SnGe3S4 in Cm | PET-OMAD-S (machine-learned potential) | min. optical phonon freq. at Γ (imag. as negative): 66.23 cm⁻¹
ReS3SeTi in P3m1, -1% biaxial strain in the (0001) plane | LDA | total magnetic moment per atom: 0.00 μB/atom
CaF2-type nickel disilicide | GGA-PBEsol | B0: 157 GPa
BaSr2Ge3O9 in P4/mmm, +4.5% biaxial strain in the (110) plane, other dimensions held | r2SCAN+D3(BJ) | electronic DOS in a window of about ±0.4 eV centered on the Fermi energy: 0.206 states/eV per atom
In2Sc4AlN7 (indium scandium aluminum nitride) in Imm2 | GGA-PBE | cell length a: 3.192 Å | b-axis length: 4.565 Å | cell length c: 22.27 Å | mass density: 5.470 g/cm3 | nearest-neighbor distance averaged over all atoms: 2.212 Å
ordered SrZr0.5Hf0.5O3 in Cm | GGA-PBEsol | formation enthalpy: -3.42 eV per atom
Sc2TaBiN4 in P-6m2, +1.5% uniaxial strain along [1-100] | GGA-PBE | electronic DOS in a window of about ±0.2 eV centered on the Fermi energy: 0.267 states/eV per atom | total energy per atom referenced to zero strain: 2.486 meV atom⁻¹ | tension-positive uniaxial stress: 4.489 GPa
ScLuAl2O6 (scandium lutetium aluminum oxide) in P2_1/c | rVV10 | theoretical E_gap: 3.01 eV
TiNbO4 in I-4m2 | GGA-PBE | mean atomic volume: 12.6 A^3/atom
ordered W0.25Mo0.75Te2 in Pm, +2% biaxial strain in the (001) plane | PBE+D3(BJ) | cell length a: 6.432 Å | b-axis length: 3.538 Å | cell length c: 13.03 Å | mass density: 8.379 g/cm3 | nearest-neighbor distance averaged over all atoms: 2.731 Å | shortest W–X distance (X in the first shell): 2.698 Å
spinel cadmium thiochromite, spins ferromagnetic | GGA-PBEsol | cell length a: 10.15 Å | mass density: 4.380 g/cm3 | nearest-neighbor distance averaged over all atoms: 2.400 Å [lab value: CdCr2S4 (spinel, Fd-3m): a = 10.19 Å, density = 4.23 g/cm³]
F2O5Sr3V2 in I4/mmm | r²SCAN | maximum spin magnetic moment on a single atom: 1.700 μB
ordered In0.5Al0.5P0.75As0.25 in R3m, -1.2% biaxial strain in the (0001) plane | GGA-PBE (remark: doubtful) | electron band mass: 0.11 m_e
WMoGe2Si2 in Cm, +2% biaxial strain in the (001) plane | PET-OMat-S (machine-learned potential) | mean atomic volume: 15.0 A^3/atom
ordered Ga1.5Al0.5O3 in Cm, +2.25% shear strain between [100] and [010] | HSE06@PBE | theoretical direct gap Eg,dir: 4.517 eV [lab value: Ga1.5Al0.5O3 (alloy, monoclinic beta, C2/m): band gap = 5.15 eV (film, XPS energy loss onset)]
LiAlHf2O6 (lithium aluminum hafnium oxide) in Pmm2 | GGA-PBEsol | mean atomic volume: 12.5 A^3/atom
elemental bismuth-IV, +1% biaxial strain in the (100) plane | GGA-PBEsol | electronic DOS in a window of about ±0.2 eV centered on the Fermi energy: 0.567 states/eV per atom | average in-plane stress (tensile positive): 0.667 GPa
K2AgFeF6 in Fm-3m, +2% uniaxial strain along [111], other dimensions held | PBE+U (remark: not the ground state; doubtful) | hole conductivity effective mass (directional harmonic mean): 1.702 m_e
LaBi2O4Cl in P4/mmm, +2.25% shear strain between [110] and [001] | r²SCAN (remark: without LO-TO splitting) | top zone-centre optical mode: 517 cm⁻¹
V4B6O15 in R3 | PBE+U | cell length a: 12.28 Å | cell length c: 6.718 Å
diantimony tritelluride, 2D form | HSEsol | electron affinity: 4.46 eV
CdClGaS2 in P2/m | LDA | formation enthalpy: -0.63 eV per atom
ordered Ge0.25Si0.75O2 in Pmmm, at 5 GPa | LDA | hole conductivity effective mass (directional harmonic mean): 1.237 m_e
K2Zn3P2Br2 in Ima2 | PET-MAD-S 1.6 (machine-learned potential) | min. optical phonon freq. at Γ (imag. as negative): 10.34 cm⁻¹
L10 FeNi in P4/mmm | GGA-PBEsol | mass density: 8.799 g/cm3 | nearest-neighbor distance averaged over all atoms: 2.479 Å | cell length a: 2.479 Å | cell length c: 3.517 Å | average distance from the Fe site to its 12 nearest neighbors: 2.482 Å [lab value: a = 2.533, c = 3.582 Å (tetrataenite, tetraauricupride type, primitive tetragonal cell, Z=1); FeNi (tetrataenite, P4/mmm): density = 8.275 g/cm³ (calculated from cell)]
ordered HgS0.5Se0.5 in P3m1 | PET-OMat-S (machine-learned potential) | min. optical phonon freq. at Γ (imag. as negative): 16.81 cm⁻¹
magnesium tin nitride in R-3m | GW (G₀W₀@PBE) | theoretical E_gap: 2.86 eV [lab value: MgSnN2 (alloy, Fm-3m): band gap = 2.3 eV]
Co3NiSi8 (cobalt nickel silicide) in C2/m, -1% biaxial strain in the (001) plane | GFN1-xTB (tight binding) | mean atomic volume: 13.8 A^3/atom
lanthanum copper oxyselenide in P4/nmm, -1% biaxial strain in the (110) plane | LDA (VWN) | hole conductivity effective mass (directional harmonic mean): 0.564 m_e [lab value: LaCuOSe (P4/nmm): hole mass = 1.6 m_e (film, 1.7e+21 carriers per cm³, Mg-doped, degenerate, Drude analysis with Hall data, free-carrier absorption)]
Rb3VTi7O17 in Cm | PBE+U | cell length a: 16.25 Å | b-axis length: 3.867 Å | cell length c: 12.16 Å | interaxial angle β in the conventional cell: 96.10 degrees
Ti-Mo compound TiMo in Cmmm | r²SCAN | electronic DOS in a window of about ±0.2 eV centered on the Fermi energy: 1.144 states/eV per atom | average band velocity magnitude at EF: 4.520 10⁵ m/s
B1 zinc monoxide, +2% uniaxial strain along [110] | SevenNet-l3i5+D3(BJ) (machine-learned potential) | total energy per atom referenced to zero strain: 2.152 meV atom⁻¹ | tension-positive uniaxial stress: 3.414 GPa